HSE06 run on ordered PbSe0.5Te0.5 (R-3m) finished: computed minimum vertical band gap = 0.963 eV [expt.: PbSe0.5Te0.5 (alloy, Fm-3m): band gap 0.3 eV (300 K, optical gap)]
PBEsol run on Zn4OTe3 (P-43m), under biaxial strain of +3% in the (001) plane finished: cell volume per atom = 23 Å³/atom
LDA run on beta-InSe, ε = +1% along [11-20], all other strain components zero (remark: without LO-TO splitting) finished: highest optical phonon frequency at Γ = 229 1/cm [expt.: unstrained InSe (P63/mmc): highest zone-centre phonon 227 cm⁻¹ (micro-Raman at room temperature)]
OFR2 run on ZnNiLa2Si2 (Pmm2) (remark: doubtful: it includes the strain energy of another functional's geometry) finished: ΔHf = -0.7 eV atom⁻¹